Simulation summary

## Mn2InYO7 (Imma, No. 74)
PET-OMat-S (machine-learned potential) results
remark: without LO-TO splitting
highest phonon wavenumber at q = 0 (without LO–TO splitting): 673 cm-1

## CSe2 (Pnma)
GLLB-SC results
calculated lowest direct band-gap energy E_dir: 3.926 eV

## Al2Mg3P4 (C2/c, No. 15), at 3 GPa
mTASK results
absorption edge at α = 10 μm⁻¹: 4.118 eV
reflectivity at 589 nm: 20.67 %
optical constant n at 589 nm: 2.667
imaginary refractive index (589 nm): 0.000
optical constant n at 193 nm: 2.888
imaginary refractive index (193 nm): 2.646

## Bi2MgO6 (P-42_1m, No. 113)
MACE-MPA-0 (machine-learned potential) results
incompressibility: 108 GPa

## CuAl2-type FeGe2, -1.5% uniaxial strain along [001]
r2SCAN meta-GGA results
net magnetic moment μ: 0.56 μ_B/atom

## Bi3FeRh4La2 (P-4m2, No. 115)
r2SCAN meta-GGA results
remark: not the ground state
net magnetic moment μ: 0.28 μ_B/atom

## Ni7Pd5 (Cmmm, No. 65)
EAM (force field) results
remark: without LO-TO splitting
highest phonon wavenumber at q = 0 (without LO–TO splitting): 263 cm-1

## CsRb2MnO4 (I-42m), at 0.5 GPa
r2SCAN meta-GGA results
maximum atom-resolved spin moment: 1.562 Bohr magnetons

## PbMgP2 (I-42d, No. 122), +0.8% uniaxial strain along [001]
r2SCAN meta-GGA results
calculated bandgap: 0.76 eV

## Ni4PdFe (C2/m, No. 12)
MACE-MPA-0 (machine-learned potential) results
lowest q = 0 optical phonon frequency ν_opt (minus sign if imaginary): 138.5 cm-1

## orthorhombic SiSe2, -1.5% biaxial strain in the (001) plane
rev-vdW-DF2 results
remark: without LO-TO splitting
highest phonon wavenumber at q = 0 (without LO–TO splitting): 483 cm-1
lab value: unstrained SiSe2 (bulk chain structure of edge-sharing tetrahedra, Ibam): highest zone-centre phonon 515 cm⁻¹ (Raman)

## ordered SnSe0.5Te0.5 (Cm, No. 8), +0.5% uniaxial strain along [100]
B3LYP results
calculated bandgap: 1.17 eV

## BAl2N2As (P3m1, No. 156)
SevenNet-0 (machine-learned potential) results
lowest q = 0 optical phonon frequency ν_opt (minus sign if imaginary): 53.96 cm-1

## Cs3Rb2CuBiSb (R3m), at 6 GPa
BEEF-vdW results
hole effective mass mh* harmonically averaged over directions: 0.914 m_0

## C10H8Br2Cl2N2Pt (P-1, No. 2)
r2SCAN+D3(BJ) results
enthalpy of formation: -0.15 eV per atom

## SnIr (P2_1/c, No. 14)
r2SCAN+D3(BJ) results
N(E) within ~0.2 eV of EF: 0.143 states/eV per atom

## InPS2Se2 (P1, No. 1)
r2SCAN meta-GGA results
enthalpy of formation: -0.44 eV per atom

## L12 AlFe3
r2SCAN meta-GGA results
C12: 170.2 GPa
C44: 137.9 GPa
maximum atom-resolved spin moment: 2.535 Bohr magnetons
isotropic Poisson ratio (VRH): 0.383
lab value: AlFe3 (Fm-3m): ordered moment 2.14 μB (for Fe, Fe I site)

## ordered HfSe2.5S0.5 (Pm, No. 6)
rev-vdW-DF2 results
enthalpy of formation: -1.08 eV per atom

## naphthalene (C10H8), at 0.5 GPa
rVV10 results
lowest q = 0 optical phonon frequency ν_opt (minus sign if imaginary): 65.63 cm-1

## WMnBaO6 (P312, No. 149)
DFT (PBEsol) results
modulus of rigidity (Hill average): 40.76 GPa
Young's modulus (Voigt–Reuss–Hill average): 108.0 GPa
C11: 210.5 GPa
C12: 101.2 GPa
C13: 60.79 GPa
C33: 115.7 GPa

## In6P3AsSb2 (P3m1, No. 156)
WC results
remark: doubtful: it includes the strain energy of another functional's geometry
enthalpy of formation: -0.12 eV per atom

## Ni2Y2Si (Immm, No. 71)
mBEEF results
remark: doubtful: it includes the strain energy of another functional's geometry
enthalpy of formation: -0.65 eV per atom

## Al5Ni2PtCo2 (P4/mmm, No. 123)
mBEEF results
remark: doubtful: it includes the strain energy of another functional's geometry
E_rel (reference: P4mm ordering, 9% unlike pairs): -0.393 meV/atom

## In2CdGeP4 (I-42m, No. 121)
evGW@r2SCAN results
calculated bandgap: 1.66 eV

## AlAgSiSe4 (I-4, No. 82)
HSE06 hybrid DFT results
volume: 24.9 Å^3/atom

## Ni2La3S6 (I4/mmm, No. 139), -1.2% biaxial strain in the (001) plane
DFT-LDA results
N(E) within ~0.4 eV of EF: 0.610 states/eV per atom

## B2 AlFe
r2SCAN meta-GGA results
volume: 11.6 Å^3/atom
lab value: volume 12.32 Å³/atom (diffraction)

## Ni4Pt3Co (C2/m, No. 12)
r2SCAN+rVV10 results
remark: doubtful: it includes the strain energy of another functional's geometry
enthalpy of formation: -0.06 eV per atom

## InFe7CN (F-43m, No. 216)
SCAN+rVV10 results
net magnetic moment μ: 1.71 μ_B/atom

## Nb5Se2 (I4/mmm, No. 139)
rVV10 results
enthalpy of formation: -0.41 eV per atom

## 2H-WSe2, +1.12% shear strain between [1-100] and [11-20]
rev-vdW-DF2 results
hole effective mass mh* harmonically averaged over directions: 0.897 m_0
optical transition energy (median): 4.001 eV
energy relative to the unstrained structure: 0.618 meV/atom
shear stress σs: 0.859 GPa
lab value: WSe2 (2H (Bernal-stacked) bilayer, P63/mmc): hole mass 0.38 m_e (few layers, 2 layers, scanning SET compressibility)